BaNiO3 (barium nickelate) (space group P63mc), ε_biax = +2% in the (0001) plane, all other strains zero | r2SCAN (remark: doubtful; without LO-TO splitting) | top zone-centre optical mode 636 cm-1
SiO2 (space group I-42d), +3% uniaxial strain along [110], other dimensions held | PBEsol (remark: without LO-TO splitting) | top zone-centre optical mode 1113 cm-1 [experiment: unstrained SiO2 (P42/mnm): highest zone-centre phonon 966.2 cm⁻¹ (Raman)]
Bi2Ga3CuSe2 (space group P-4m2) | r2SCAN (remark: without LO-TO splitting) | top zone-centre optical mode 224 cm-1
Ru3WTa (space group Cmcm) | PET-MAD-S 1.6 (machine-learned potential) (remark: without LO-TO splitting) | top zone-centre optical mode 250 cm-1
CdI2-type silicon disulfide (space group P-3m1), uniaxial strain ε = +0.5% along [11-20] | PBEsol+D3(BJ) (remark: without LO-TO splitting) | top zone-centre optical mode 583 cm-1 [experiment: unstrained SiS2 (bulk chain structure of edge-sharing tetrahedra, Ibam): highest zone-centre phonon 630 cm⁻¹ (Raman)]
Au3Cd2 (space group I4/mmm) | PBEsol (remark: doubtful: it relaxed to a cell whose proportions differ from the given one's by over 8%; without LO-TO splitting) | top zone-centre optical mode 142 cm-1
Ge3O4 (space group Pbam) | PBEsol (remark: without LO-TO splitting) | top zone-centre optical mode 667 cm-1
GaInScN3 (space group P3m1) | PBEsol (remark: without LO-TO splitting) | top zone-centre optical mode 618 cm-1
löllingite (iron diarsenide), at 8 GPa | r2SCAN (remark: without LO-TO splitting) | top zone-centre optical mode 368 cm-1
Sn4S2SeTe (space group R3m) | PBEsol (remark: without LO-TO splitting) | top zone-centre optical mode 216 cm-1
B1 gallium nitride, ε_biax = +4.5% in the (110) plane | LDA (remark: without LO-TO splitting) | top zone-centre optical mode 209 cm-1 [experiment: unstrained GaN (F-43m): highest zone-centre phonon 552 cm⁻¹]
NiRhIrZr (space group Pmmm) | PBEsol (remark: without LO-TO splitting) | top zone-centre optical mode 231 cm-1
Pb5SrS6 (space group C2/m), at 1.5 GPa | PET-OMAD-S (machine-learned potential) (remark: without LO-TO splitting) | top zone-centre optical mode 234 cm-1
CSi3 (space group P-3m1) | LDA (remark: without LO-TO splitting) | top zone-centre optical mode 739 cm-1
Sr2Ca2Mg2AsP3 (space group Cm), +2.25% shear strain between [001] and [010] | PBEsol (remark: without LO-TO splitting) | top zone-centre optical mode 346 cm-1
CuCo2W (space group I4/mmm) | r2SCAN (remark: without LO-TO splitting) | top zone-centre optical mode 265 cm-1
CuBa2O3 (space group Immm), under uniaxial strain of +1% in the [001] direction, other dimensions fixed | r2SCAN (remark: without LO-TO splitting) | top zone-centre optical mode 448 cm-1
WAlGaO6 (space group P-31c) | MACE-MPA-0 (machine-learned potential) (remark: without LO-TO splitting) | top zone-centre optical mode 777 cm-1
Li3BiSe3S (space group Cm) | PET-MAD-S 1.6 (machine-learned potential) (remark: without LO-TO splitting) | top zone-centre optical mode 392 cm-1
Al9Nb2Ti (space group Fmmm) | HSE06 (remark: without LO-TO splitting) | top zone-centre optical mode 386 cm-1
cinnabar (HgS) (space group P3221), -1.6% biaxial strain in the (11-20) plane | HSE06+D3(BJ) (remark: without LO-TO splitting) | top zone-centre optical mode 349 cm-1 [experiment: unstrained HgS (cinnabar, P3121): highest zone-centre phonon 347.6 cm⁻¹ (powder, Raman spectroscopy)]
Cs2MoF5 (space group P4/mmm), +1.5% biaxial strain in the (001) plane | PET-OMat-S (machine-learned potential) (remark: not the ground state; without LO-TO splitting) | top zone-centre optical mode 507 cm-1
SrHOI (space group P63mc), -2% biaxial strain in the (0001) plane | r2SCAN (remark: without LO-TO splitting) | top zone-centre optical mode 3714 cm-1
LuCdAsS (space group R3m) | r2SCAN (remark: without LO-TO splitting) | top zone-centre optical mode 285 cm-1